First-principles data

With TM, we obtain for ordered Rb0.5Cs0.5YSe2 [P-6m2] an electron band mass of 0.51 m_0.
With rev-vdW-DF2, we obtain for SnC (tin carbide) [P42/mnm] (+1% axial strain in the [001] direction) a strain energy of 1.184 meV/atom and a uniaxial tensile stress (negative in compression) of 2.276 GPa.
With DFT-r2SCAN, we obtain for ordered CeMnSi0.25Ge0.75 [I4mm] (at p = 15 GPa) a minimum optical phonon frequency ω_min at the Γ point (imaginary modes negative) of 71.67 cm⁻¹.
Calculations on Ag1 Ni1 Y2 [Amm2] with r²SCAN-L yield a V/N of 22 Å³ per atom.
Calculations on ordered Cs0.5Na0.5CdSb [P-3m1] with WC yield an average DOS within approximately ±0.2 eV of the Fermi level of 0.078 states/eV per atom.
Calculations on ordered Al0.25Ga0.75P0.5Sb0.5 [C2] (-3% equibiaxial strain in (100), other strain components zero) with DFT-PBEsol (remark: without LO-TO splitting) yield a highest phonon wavenumber at q = 0 (without LO–TO splitting) of 459 cm⁻¹.
Measurements on unstrained SrCO3 (Pnma) find a volume of 12.84 Å³/atom (diffraction). With DFT (LDA), we obtain for SrCO3 (strontium carbonate) [R3m] (-1.5% axial strain in the [0001] direction) a V/N of 12 Å³ per atom.
Calculations on Al1 Ca1 Ga3 [I4mm] (with the lattice vectors of BaGa3Al) with HISS yield an average DOS within approximately ±0.2 eV of the Fermi level of 0.198 states/eV per atom.
Calculations on Au1 Ca1 P1 Sr1 [F-43m] with N12 (remark: without LO-TO splitting) yield a highest phonon wavenumber at q = 0 (without LO–TO splitting) of 166 cm⁻¹.
With DFT-PBEsol, we obtain for Cl6 Na1 Rb1 Te1 [P312] (uniaxial [1-100] strain of -3.6%, laterally clamped) (remark: without LO-TO splitting) a highest phonon wavenumber at q = 0 (without LO–TO splitting) of 279 cm⁻¹.
With MACE-MPA-0 (machine-learned potential), we obtain for Ir1 Ni1 Si1 [P42/mmc] a Hill shear modulus of 67.89 GPa, a polycrystalline Young's modulus (Hill) of 182.2 GPa, a C11 of 267.5 GPa, a C12 of 159.6 GPa, a C13 of 137.2 GPa and a C33 of 326.9 GPa.
With RPA@r²SCAN, we obtain for Cu1 Mg1 Y1 Zn1 [F-43m] an enthalpy of formation of -0.3 eV per atom.
With DD-RSH-CAM+SOC, we obtain for Ag1 Cl6 Cs2 Rh1 [P-3m1] a calculated minimum vertical band gap of 5.189 eV.
With TM, we obtain for Al2 In2 N3 Sb1 [Pmm2] an enthalpy of formation of -0.3 eV per atom.
With AM05, we obtain for Al3 Cu2 La1 [P6/mmm] a C33 of 203.7 GPa, a C44 of 81.34 GPa, a ν_VRH of 0.229, a longitudinal acoustic velocity (polycrystalline average) of 5.788 km s⁻¹, a shear sound speed (polycrystalline) of 3.430 km s⁻¹ and a ΘD (elastic) of 437.1 K.
With TM, we obtain for Al3 Co1 Sc3 Si2 [P-62m] a V/N of 16 Å³ per atom.